Formula & Symmetry & Functional & Average volume per atom [Å³ per atom] & experimental value \\
\hline
K4MnS4 (potassium manganese sulfide) & No. 137 & r2SCAN+rVV10 & 28 & - \\
Pd-Cu-Al compound Pd4Cu3Al & No. 139 & DFT (r2SCAN) & 13 & - \\
Cs3PaTe8 (cesium protactinium telluride) & No. 121 & r2SCAN+rVV10 & 44 & - \\
InOF (indium oxyfluoride) & No. 70 & DFT (r2SCAN) & 13 & volume 12.48 Å³/atom (diffraction) \\